Computed values

| Crystal | Space group | System | Method | Remark | Result | measured |
|---|---|---|---|---|---|---|
| WC-type niobium nitride | #187 | at 3 GPa | AM05 | doubtful | Drude plasma energy ħω_p along the c axis 1.452 eV | NbN (Fm-3m): plasma energy 9.15 eV (film, Drude-Lorentz fit to a published dielectric function) |
| InTi₂ | #139 | - | GGA-PBEsol | doubtful | Drude plasma energy ħω_p along the c axis 3.601 eV | - |
| Al₃Pt₂ | #164 | -1.5% biaxial strain in the (0001) plane | GGA-PBEsol | doubtful | Drude plasma energy ħω_p along the c axis 4.296 eV | - |
| AuIr | #187 | - | BLYP | - | Drude plasma energy ħω_p along the c axis 6.078 eV; mean ρ0 × λ over crystal directions 6.473 10⁻¹⁶ Ω m²; product of resistivity and electron mean free path in the ab plane 7.010 10⁻¹⁶ Ω m²; (ρλ)_c 5.614 10⁻¹⁶ Ω m² | - |
| rock-salt tantalum carbide | - | +1.6% biaxial strain in the (001) plane | GGA-PBE | - | Drude plasma energy ħω_p along the c axis 8.229 eV; mean ρ0 × λ over crystal directions 7.027 10⁻¹⁶ Ω m²; product of resistivity and electron mean free path in the ab plane 7.048 10⁻¹⁶ Ω m²; (ρλ)_c 6.983 10⁻¹⁶ Ω m² | unstrained TaC (Fm-3m): plasma energy 7.9 eV (fit to optical phase data) |
| zirconium diboride | #191 | on the lattice of TiB2 | r²SCAN | doubtful | Drude plasma energy ħω_p along the c axis 4.651 eV | - |
| AlCuHf₂ | #123 | on the lattice of Ti2CuAl | r²SCAN | doubtful | Drude plasma energy ħω_p along the c axis 3.657 eV; (ρλ)_c 24.49 10⁻¹⁶ Ω m² | - |
| rock-salt zirconium carbide | #225 | +1.5% biaxial strain in the (001) plane | GGA-PBEsol | doubtful | Drude plasma energy ħω_p along the c axis 3.163 eV | - |